{"formula": "epsilon carbide (Fe3C)", "xc": "DFT-r2SCAN", "spin polarisation of the current [%]": 61, "lowest plasma frequency of any direction [eV]": 3.47, "highest plasma frequency of any direction [eV]": 4.14, "resistivity times mean free path [10⁻¹⁶ Ω m²]": 13.8, "resistivity times mean free path, along the best axis [10⁻¹⁶ Ω m²]": 11.5, "resistivity times mean free path, along the worst axis [10⁻¹⁶ Ω m²]": 15.4}
{"formula": "La3Y4Pd2Ag3", "sg": "No. 123", "case": "non-spin-polarized", "xc": "DFT-r2SCAN", "formation energy [eV per atom]": -0.4}
{"formula": "TiCuAl", "sg": "No. 74", "xc": "DFT-r2SCAN", "density [g/cm³]": 5.29, "cohesive energy [eV/atom]": 4.45, "states at Fermi level [per eV per atom]": 0.46}
{"formula": "Ca3TlN", "sg": "No. 194", "xc": "r²SCAN+rVV10", "density [g/cm³]": 4.46, "energy above competing phases [meV/atom]": 53, "cohesive energy [eV/atom]": 3.52, "states at Fermi level [per eV per atom]": 0.40}
{"formula": "KZn4SnAs2", "sg": "P-6m2", "xc": "DFT-PBEsol", "density [g/cm³]": 5.30, "states at Fermi level [per eV per atom]": 0.18}
{"formula": "aluminum arsenite", "sg": "No. 162", "xc": "r²SCAN+D4", "formation energy [eV per atom]": -2.3}
{"formula": "Zr5Si3C", "sg": "No. 193", "xc": "a learned potential, Reuss's bound at 300 K, on a structure that the potential relaxed and DFT didn't", "Reuss bulk modulus at 300 K by a learned potential [GPa]": 147.4}
{"formula": "B2 potassium hydride", "experimental value": "KH (Fm-3m): formation enthalpy -57.74 kJ/mol (powder, 298.15 K, National Bureau of Standards evaluation of thermochemical measurements)", "xc": "rev-vdW-DF2", "formation energy [eV per atom]": -0.2}
{"formula": "Zr2Be3Si", "sg": "No. 187", "xc": "DFT-PBEsol", "phonon-limited resistivity at 300 K along the best direction [μΩ cm]": 16.92, "ratio of the highest to the lowest resistivity by direction": 1.71, "phonon-limited resistivity at 77 K by Ziman's formula [μΩ cm]": 2.45, "rise of the phonon-limited resistivity with temperature at 300 K [% per K]": 0.42, "Drude lifetime of the electrons at 300 K [fs]": 11.3, "plasma energy in PBEsol [eV]": 4.31}
{"formula": "La3ThO4F5", "sg": "No. 215", "xc": "DFT-r2SCAN", "volume [Å³ per atom]": 15}
{"formula": "Pb2ZnWO6", "sg": "I4mm", "xc": "r²SCAN+rVV10", "volume [Å³ per atom]": 13}
{"formula": "ThHg3", "sg": "No. 194", "xc": "DFT-PBEsol", "formation energy [eV per atom]": -0.3}
{"formula": "Hg3TiTcO3F7", "sg": "No. 7", "xc": "DFT-r2SCAN", "formation energy [eV per atom]": -2.1}
{"formula": "NaAgPdCl6", "sg": "No. 149", "xc": "DFT-r2SCAN", "hole mass in the heaviest direction [mₑ]": 1.118, "holes' distance to the next band at their edge [eV]": 0.51, "greatest mass of either carrier in any direction [mₑ]": 1.12, "greater of the two carriers' density-of-states masses [mₑ]": 1.56}
{"formula": "Hg6TaTe4F9", "sg": "No. 146", "xc": "an independent-particle absorption spectrum (r²SCAN, shifted to HSE06's gap)", "birefringence at 589 nm": 0.011, "refractive index at 589 nm": 2.10, "theoretical height of the onset of absorption above the band gap [eV]": 0.17}
{"formula": "Ti7InH2", "sg": "No. 187", "xc": "DFT-PBEsol", "formation energy [eV per atom]": -0.2}